Calculated properties

HSE06 hybrid DFT gives tetragonal SrMnRhP$_2$ (space group I$\bar{4}$m2) a lowest zone-center optical phonon frequency (negative if imaginary) of 104.8 1/cm. HSE06 hybrid DFT predicts that Sc2GaN3 (space group P-3m1) (+0.5% biaxial strain in the (0001) plane) has a theoretical E$_g$ (direct) of 3.226 eV. PET-OMAD-S (machine-learned potential) predicts that tetragonal ordered In$_{0.5}$Ga$_{0.5}$S (space group I4/mcm) has a bulk elastic modulus of 37 GPa. PET-OMat-S+D3(BJ) (machine-learned potential) predicts that RbKLi2S2 (space group P4mm) has an enthalpy of formation of -1.4 eV atom⁻¹. DFT (PBEsol) predicts that tetragonal Fe$_8$Ga (space group I4/mmm) has an elastic stiffness c13 of 149.4 GPa, an elastic stiffness c33 of 292.6 GPa, an elastic stiffness c44 of 142.2 GPa, a largest on-site spin moment of 2.176 μ_B, a Poisson's ratio from the Hill-averaged bulk and shear moduli of 0.279 and a polycrystalline longitudinal sound velocity of 6.083 km s⁻¹. AM05 predicts that monoclinic KNa$_2$N$_9$ (space group C2/m) has an enthalpy of formation of -0.2 eV atom⁻¹. r2SCAN meta-GGA gives CV2 (space group P-3m1) (+3% uniaxial strain along [0001], other dimensions held) an average DOS within approximately ±0.2 eV of the Fermi level of 0.394 states/eV per atom, an average electron speed at the Fermi level of 2.304 10⁵ m/s, an elastic strain energy of 13.52 meV per atom and a uniaxial tensile stress (negative in compression) of 12.99 GPa. HSE06 hybrid DFT predicts that TiB (space group Cmcm) has an average DOS within approximately ±0.2 eV of the Fermi level of 0.335 states/eV per atom and an average electron speed at the Fermi level of 5.847 10⁵ m/s. r2SCAN meta-GGA gives tetragonal BaInGa$_3$ (space group I$\bar{4}$m2) (+2% (001) biaxial strain) an atomic volume of 25 Å3/atom. r2SCAN meta-GGA gives trigonal V$_6$Sn$_2$O (space group P$\bar{3}$m1) an average DOS within approximately ±0.2 eV of the Fermi level of 0.593 states/eV per atom. r²SCAN+rVV10 predicts that hexagonal ScNiSi (space group P$\bar{6}$2m) has an enthalpy of formation of -0.8 eV atom⁻¹. PET-OMat-S (machine-learned potential) predicts that rhombohedral ordered Sn$_{0.5}$Ge$_{0.5}$ (space group R$\bar{3}$m) (+1% (0001) biaxial strain) has an atomic volume of 31 Å3/atom. RPA@r²SCAN predicts that NiAs-type NbS (space group P6$_3$/mmc) (NiAs-type before relaxation) (remark: doubtful: it includes the strain energy of another functional's geometry) has an enthalpy of formation of -1.2 eV atom⁻¹. HSE12 predicts that HfMoCu (space group P4/nmm) has an average DOS within approximately ±0.2 eV of the Fermi level of 0.323 states/eV per atom. HSE06 hybrid DFT gives inverse perovskite Sc$_3$InN (under uniaxial strain of -1% in the [111] direction) (remark: without LO-TO splitting) a highest phonon wavenumber at q = 0 (without LO–TO splitting) of 484 1/cm. HSE12 predicts that Pt2AgAu5 (space group I4/mmm) has a theoretical bandgap energy of 0.0 eV. vdW-DF2 predicts that spinel Ni$_2$GeO$_4$ has an atomic volume of 11 Å3/atom. SOGGA gives rhombohedral In$_4$GaAs$_3$Sb$_2$ (space group R3m) ((11$\bar{2}$0) in-plane biaxial strain of +1.5%, no out-of-plane cell relaxation) an elastic strain energy of 4.727 meV per atom and a mean in-plane stress (negative in compression) of 1.714 GPa. TM gives tetragonal RuRhSn$_4$ (space group I422) (remark: doubtful) an average DOS within approximately ±0.4 eV of the Fermi level of 0.457 states/eV per atom and an enthalpy of mixing ΔH$_{mix}$ from the I4/mcm end members RuSn$_2$ and RhSn$_2$ of -8.107 meV per atom. EV93 gives tetragonal AgCr$_2$BiBr$_8$ (space group I422) (remark: not the ground state) a net magnetization of 0.7 μB per atom. r2SCAN meta-GGA predicts that monoclinic Cu$_2$Ag$_2$In (space group Cm) has an atomic volume of 16 Å3/atom. HSE06 hybrid DFT gives tetragonal VTaO$_4$ (space group I4$_1$md) a net magnetization of 0.3 μB per atom. PET-MAD-S 1.6 (machine-learned potential) predicts that Na4GaICl4 (space group C2/m) has a bulk elastic modulus of 22 GPa. Experimentally, ZnTe (F-43m) has a volume of 28.22 Å³/atom (diffraction). bond-order (force field) predicts that ZnTe (space group F-43m) has an atomic volume of 27 Å3/atom. In experiments on unstrained Cu3SbS4 (famatinite, I-42m), a = 5.38, c = 10.76 Å and the density is 4.635 g/cm³ (300 K). r2SCAN meta-GGA predicts that famatinite Cu3SbS4 (space group I-42m) (+1.6% biaxial strain in the (100) plane) has a length of lattice vector c of 10.91 Å, a mass per unit volume of 4.670 g/cm3, an average nearest-neighbour interatomic distance of 2.315 Å, a shortest bond length from Sb to its first coordination sphere of 2.447 Å, a largest Sb–ligand distance in the first coordination shell of 2.447 Å and an out-of-plane strain ε$_⊥$ for the (100) orientation of -2.013 %. r2SCAN meta-GGA predicts that tetragonal Zr$_4$Nb$_3$ (space group I4/mmm) has a mass per unit volume of 7.389 g/cm3, an average nearest-neighbour interatomic distance of 2.962 Å, a lattice parameter a of 3.461 Å, a length of lattice vector c of 24.15 Å and an average distance from the Zr site to its 8 nearest neighbors of 3.018 Å. DD-PBE0 predicts that tetragonal ordered Sn$_{0.75}$Ge$_{0.25}$O$_2$ (space group P$\bar{4}$m2) (+1% (110) biaxial strain) has a theoretical bandgap energy of 3.5 eV. M11-L predicts that rhombohedral Sc$_3$S$_2$ (space group R$\bar{3}$m) (shear strain of +4.5% between the [11$\bar{2}$0] and [0001] directions) (remark: doubtful: the run may have ended in a false, metastable or unconverged electronic or spin state) has an average DOS within approximately ±0.2 eV of the Fermi level of 0.583 states/eV per atom. rVV10 gives Na2IrNi (space group R3m) an average DOS within approximately ±0.2 eV of the Fermi level of 0.926 states/eV per atom, an average electron speed at the Fermi level of 1.714 10⁵ m/s, an electron spin polarization in an energy window around E$_F$ of -66.27 % and a largest on-site spin moment of 0.608 μ_B. HISS gives BaNa2P2Sr (space group P-4m2, #115) a Debye temperature derived from elastic moduli of 244.2 K. HSE06 hybrid DFT gives monoclinic SrCaTi$_2$F$_{10}$ (space group C2) an atomic volume of 16 Å3/atom. r2SCAN meta-GGA predicts that orthorhombic Si$_2$Ge$_3$C (space group Imm2) (-0.5% (001) biaxial strain) has a theoretical bandgap energy of 0.0 eV.